Simulation summary

- anti-B-sesquioxide-type magnesium nitride: r2SCAN theoretical largest spacing between adjacent energy levels near the Fermi level 2.143 eV, theoretical energy gap between occupied and unoccupied states 2.143 eV [experiment: Mg3N2 (Ia-3): band gap 2.8 eV]
- ordered W0.25Mo0.75Se1.5Te0.5 (space group Pm, No. 6): HSE06 theoretical largest spacing between adjacent energy levels near the Fermi level 1.089 eV, theoretical energy gap between occupied and unoccupied states 1.089 eV
- ordered Cd0.25Hg0.75Se0.25Te0.75 (space group Amm2, No. 38), neutral Se self-interstitial (Se_i), 32-atom cell: HSE06 theoretical largest spacing between adjacent energy levels near the Fermi level 0.661 eV, theoretical energy gap between occupied and unoccupied states 0.661 eV
- ordered Hg0.75Zn0.25Se (space group I-42m, No. 121): HSE06 theoretical largest spacing between adjacent energy levels near the Fermi level 0.363 eV, theoretical energy gap between occupied and unoccupied states 0.363 eV
- spinel cadmium indate, In-site Co (CoIn), 1 in 8: HSE06 theoretical largest spacing between adjacent energy levels near the Fermi level 2.499 eV, theoretical energy gap between occupied and unoccupied states 2.499 eV
- ZnMnSiO5 (space group P-1, No. 2), Mn-site Re (ReMn) (site 1 of 2), 1 in 4: r2SCAN+rVV10 (remark: not the ground state) theoretical largest spacing between adjacent energy levels near the Fermi level 0.506 eV, theoretical energy gap between occupied and unoccupied states 0.000 eV
- ordered In0.5Al0.5P (space group Cm, No. 8), P-site Se (SeP) (site 1 of 6), 1 in 18: HSE06 theoretical largest spacing between adjacent energy levels near the Fermi level 2.205 eV, theoretical energy gap between occupied and unoccupied states 0.000 eV [experiment: In0.5Al0.5P (zincblende random alloy, F-43m): smallest direct gap 2.6 eV (film, low-temperature optical absorption)]
- LiCa2TcH6 (space group Fm-3m, No. 225), Tc-site Mo (MoTc), 1 in 4: AM05 theoretical largest spacing between adjacent energy levels near the Fermi level 1.379 eV, theoretical energy gap between occupied and unoccupied states 0.000 eV
- K2PdF4 (space group P4/mmm), neutral Pd vacancy, 28-atom cell: PBEsol theoretical largest spacing between adjacent energy levels near the Fermi level 2.364 eV, theoretical energy gap between occupied and unoccupied states 0.000 eV
- ordered PtS1.5Se0.5, S-site Te (TeS) (site 1 of 3) in a sheet, 16.7% Te: HLE17 theoretical largest spacing between adjacent energy levels near the Fermi level 1.350 eV, theoretical energy gap between occupied and unoccupied states 1.350 eV
- In3Ga3STe5, two-dimensional crystal: sX-LDA theoretical largest spacing between adjacent energy levels near the Fermi level 1.568 eV, theoretical energy gap between occupied and unoccupied states 1.568 eV
- ordered PbS0.2Se0.4Te0.4 (space group Immm, No. 71): r2SCAN0 theoretical largest spacing between adjacent energy levels near the Fermi level 1.277 eV, theoretical energy gap between occupied and unoccupied states 1.277 eV
- strontium tungstate (SrWO4) (space group C2/c, No. 15): HSE06 (remark: doubtful: the cell isn't fully relaxed) theoretical largest spacing between adjacent energy levels near the Fermi level 6.168 eV, theoretical energy gap between occupied and unoccupied states 6.168 eV
- silver aluminum sulfide (AgAlS2) (space group P3m1, No. 156), Ag-site Ga (GaAg), 1 in 9: PBEsol theoretical largest spacing between adjacent energy levels near the Fermi level 1.292 eV, theoretical energy gap between occupied and unoccupied states 1.292 eV [experiment: undoped AgAlS2 (I-42d): band gap 3.13 eV (single crystal, room-temperature gap)]
- α-silver gallium oxide (space group R-3m, No. 166): HSEsol theoretical largest spacing between adjacent energy levels near the Fermi level 2.081 eV, theoretical energy gap between occupied and unoccupied states 2.081 eV [experiment: band gap 2.5 eV (3-layer polytype, powder, diffuse reflectance)]
- KLiCd3O4 (space group Cm, No. 8), O-site P (PO) (site 1 of 4), 1 in 12: DD-RSH-CAM theoretical largest spacing between adjacent energy levels near the Fermi level 2.091 eV, theoretical energy gap between occupied and unoccupied states 2.091 eV, net magnetic moment of the simulation cell (spin only) 1 μ_B, largest atomic spin magnetic moment 0.475 μ_B
- montroydite (mercuric oxide), Hg-site Co (CoHg), 1 in 16: RS-DDH theoretical largest spacing between adjacent energy levels near the Fermi level 1.752 eV, theoretical energy gap between occupied and unoccupied states 1.752 eV, net magnetic moment of the simulation cell (spin only) 3 μ_B, largest atomic spin magnetic moment 2.533 μ_B [experiment: undoped HgO (montroydite, Pnma): band gap 1.9 eV]
- gamma-gallium selenide (space group R3m, No. 160): r2SCAN+rVV10+SOC theoretical largest spacing between adjacent energy levels near the Fermi level 1.409 eV, theoretical energy gap between occupied and unoccupied states 1.409 eV [experiment: band gap 2.01 eV (295 K, photoluminescence peak)]
- B3 beryllium sulfide, Be-site Bi (BiBe), 3.7% Bi: BEEF-vdW (remark: doubtful: the moment doesn't fit the electron count, so bands are partly filled on this k-mesh) theoretical largest spacing between adjacent energy levels near the Fermi level 1.739 eV, theoretical energy gap between occupied and unoccupied states 0.000 eV [experiment: undoped BeS (F-43m): band gap 5.5 eV]
- FeSi-type RuSi (space group P213): PBEsol+U theoretical largest spacing between adjacent energy levels near the Fermi level 0.218 eV, theoretical energy gap between occupied and unoccupied states 0.218 eV [experiment: band gap 0.26 eV (electrical transport)]
- Sr3GeO5 (space group P-43m, No. 215), Ge-site Al (AlGe), 1 in 4: mBJ theoretical largest spacing between adjacent energy levels near the Fermi level 4.287 eV, theoretical energy gap between occupied and unoccupied states 0.000 eV
- K4NaAt5 (space group R-3m), Se substituting for At (site 2 of 3), 1 in 15: HSEsol theoretical largest spacing between adjacent energy levels near the Fermi level 1.989 eV, theoretical energy gap between occupied and unoccupied states 1.444 eV, net magnetic moment of the simulation cell (spin only) 1 μ_B, largest atomic spin magnetic moment 0.508 μ_B
- rhombohedral cadmium metastannate, Cd-site Be (BeCd), 1 in 8: DD-PBE0 theoretical largest spacing between adjacent energy levels near the Fermi level 3.395 eV, theoretical energy gap between occupied and unoccupied states 3.395 eV [experiment: undoped CdSnO3 (ilmenite, R-3): band gap 3.07 eV]
- K5F4Cl (space group R-3m, No. 166), K-site Ba (BaK) (site 2 of 3), 1 in 15: r2SCAN+SOC theoretical largest spacing between adjacent energy levels near the Fermi level 5.306 eV, theoretical energy gap between occupied and unoccupied states 0.000 eV